Calculated properties

According to MACE-MPA-0 (machine-learned potential), NiSi (Pmmn, orthorhombic) (remark: doubtful: it relaxed to a cell whose proportions differ from the given one's by over 8%) has an energy per atom referenced to the P213 structure of -2.45 meV atom⁻¹.
According to r2SCAN, Ga₃AlN₄ (P3m1, trigonal) (+2% biaxial strain parallel to (0001)) has a calculated Eg (direct) of 2.599 eV. As measured, Ga3AlN4 (alloy, P63mc) has a band gap of 3.95 eV (film, 106 nm, 300 K, spectroscopic ellipsometry).
At the PW91 level, Ga₄AlP₅ (I4̄, tetragonal) (lattice fixed to that of Ga₄AlAs₅) shows a calculated Eg (direct) of 1.184 eV.
According to PBEsol, MgZnO₂ (I4̄2d, tetragonal) has a lattice parameter a of 4.542 Å, a c-axis length of 9.192 Å, a volumetric mass density of 4.262 g/cm3, a mean nearest-neighbor separation of 1.971 Å, a shortest Zn–neighbor distance in the first coordination shell of 1.981 Å and a d_max from Zn to its first coordination shell of 1.981 Å.
At the LDA level, ZnPbS2 (P4mm) (at 1 GPa) shows an average vF of 4.984 10⁵ m/s.
At the PBEsol+D3(BJ) level, AuSbS₂ (C2/c, monoclinic) shows a calculated Eg (direct) of 1.445 eV.
At the LDA level, a two-dimensional (2D) nanosheet of TaMoSe₂S₂ shows a calculated bandgap energy of 0.00 eV.
According to PBE, Cs₂ZrCl₆ (Fm3̄m, cubic) (remark: without LO-TO splitting) has a top zone-centre optical mode of 307 cm⁻¹.